DFT results

crystal	symmetry	case	method	remark	result	measured
neodymium orthoferrite (FeNdO$_3$)	-	-	vdW-DF3-opt2	-	lattice constant a 5.639 Å; lattice constant b 7.732 Å; lattice constant c 5.420 Å	a = 5.589, b = 7.762, c = 5.449 Å (293 K, diffraction, on the paper's own axes)
rock-salt RbCl	Fm-3m	-	optB86b-vdW	-	TO phonon at Γ 123 cm⁻¹	zone-centre TO phonon 116 cm⁻¹ (infrared reflectivity oscillator fit)
Ni$_{13}$Nd$_3$B$_2$	P6/mmm	-	RPBE	-	formation energy -0.4 eV per atom	-
NaBaP3O9	P212121	-	HSE06	-	formation energy -2.5 eV per atom	-
rock-salt RbBr	Fm-3m	on the r2SCAN+rVV10 structure	G₀W₀@r²SCAN	-	computed least direct gap 7.40 eV	band gap 7.2 eV (rock salt, mostly low-temperature values)
fcc Ca	Fm-3m	-	r²SCAN	-	bulk modulus 18 GPa	bulk modulus 17.4 GPa (isothermal, piston-cylinder compression)
In(OH)3	R-3	-	HSEsol	-	computed band gap 4.7 eV	In(OH)3 (cubic, Im-3): band gap 4.99 eV (powder, UV-vis diffuse reflectance)
α-USi$_2$	-	-	LAK	-	volume 19 Å³ per atom	volume 18.14 Å³/atom (diffraction)
InTiNi$_2$	Fm-3m	-	r²SCAN+D4	-	formation energy -0.4 eV per atom	formation enthalpy -114 kJ/mol, or -0.295 eV per atom (by high-temperature direct reaction calorimetry)
C15 LuRh2	Fd-3m	-	r²SCAN+D3	-	lattice constant a 7.380 Å	a = 7.422 Å (diffraction)
orthorhombic FeYO$_3$	Pnma	-	r²SCANh	in its own antiferromagnetic order	net magnetic moment 0.0 μB per atom	-
bromellite (BeO)	-	-	B3LYP	-	computed least direct gap 10.06 eV	band gap 10.6 eV (wurtzite)